First-principles data

Within PET-OMat-S (machine-learned potential), L12 Ni3Au is found to have a Hill shear modulus of 68.03 GPa, a Hill-averaged Young's modulus of 181.9 GPa, a C11 of 241.2 GPa, a C12 of 158.5 GPa, a C44 of 95.02 GPa and a Poisson's ratio (Voigt–Reuss–Hill average) of 0.337.

CoPd3GeSi3 (Pm) (-1% biaxial strain in the (001) plane) was studied in GGA-PBE, where its V/N equals 14.5 Å^3/atom.

WMoS4 (tungsten molybdenum sulfide) (P-6m2) (+3% biaxial strain in the (0001) plane, other dimensions held) was studied in GW (G₀W₀@PBE), where its theoretical band gap E_g equals 0.95 eV. In experiments on unstrained WMoS4 (alloy, P63/mmc), the band gap is 1.4 eV (photoluminescence at ambient conditions).

WMo2VS8 (tungsten molybdenum vanadium sulfide) (Pm) was studied in PBE+D3(BJ), where its DOS near E_F (about ±0.4 eV) equals 0.396 states/eV per atom.

Ge7C (P-43m) was studied in MACE-MPA-0 (machine-learned potential), where its wavenumber of the lowest-lying optical phonon at the Brillouin zone centre (negative if imaginary) equals 84.67 1/cm.

A 2D sheet of NbS2 (niobium sulfide) (+3% biaxial strain in its plane) was studied in GFN1-xTB (tight binding), where its Fermi-level density of states equals 2.179 states/eV per atom, its strain energy equals 14.68 meV/atom and its mean normal membrane stress (tension positive) equals 2.287 N/m.

AlBP2 (P-4m2) was studied in PET-MAD-S 1.6 (machine-learned potential), where its heat of formation equals -0.33 eV atom⁻¹.

In4NPAs2 (P1) (Cm order with 54% unlike pairs) was studied in r²SCAN, where its energy difference ΔE with respect to the Cm arrangement having 46% dissimilar-atom pairs equals -18.96 meV/atom.

Mg2Zn3O5 (magnesium zinc oxide) (Imm2) (+3% biaxial strain in the (010) plane) was studied in GGA-PBEsol, where its theoretical minimum vertical band gap equals 1.298 eV. Experimentally, Zn0.6Mg0.4O (alloy, wurtzite, P63mc) has an optical gap of 4.35 eV (film, 298 K, direct-gap plot, excitonic edge, barrier layer, optical transmittance).

FeNiB2 (Pmc21) (-1.6% uniaxial strain along [010]) was studied in PET-OMat-S (machine-learned potential), where its V/N equals 7.9 Å^3/atom.

Within LDA, Sn2CuO3 (tin copper oxide) (P4/nmm) is found to have a theoretical band gap E_g of 0.00 eV.

Within GGA-PBEsol, intermetallic Li4Na2HgPb (P4/mmm) is found to have a lattice constant a of 4.971 Å, a unit-cell parameter c of 6.686 Å, a volumetric mass density of 4.839 g/cm^3, a mean nearest-neighbour distance of 2.986 Å, a min. Pb–1NN distance of 2.976 Å and a first-shell Pb bond distance (max.) of 3.515 Å.

CoAl2O4 spinel (+3.6% biaxial strain in the (001) plane, other dimensions held) was studied in GGA-PBE, where its theoretical minimum vertical band gap equals 1.375 eV. Measurements on CoAl2O4 (Fd-3m) find a band gap of 3.9 eV (powder, nanostructure, diffuse reflectance).

Within GGA-PBEsol, MgP2O6 (P4_2/mnm) (remark: without LO-TO splitting) is found to have a highest phonon wavenumber at q = 0 (without LO–TO splitting) of 978 1/cm.

Within GGA-PBE, Cd2SSe (P3m1) (remark: without LO-TO splitting) is found to have a highest phonon wavenumber at q = 0 (without LO–TO splitting) of 248 1/cm.

intermetallic MnCo2Ni (Pmma) (+1% uniaxial strain along [010]) was studied in GGA-PBE, where its DOS near E_F (about ±0.2 eV) equals 1.593 states/eV per atom, its spin polarisation of the electronic states near the Fermi level equals 4.46 %, its maximum local spin moment equals 2.546 μB, its strain energy equals 0.362 meV/atom and its uniaxial stress (tension positive) equals 1.425 GPa.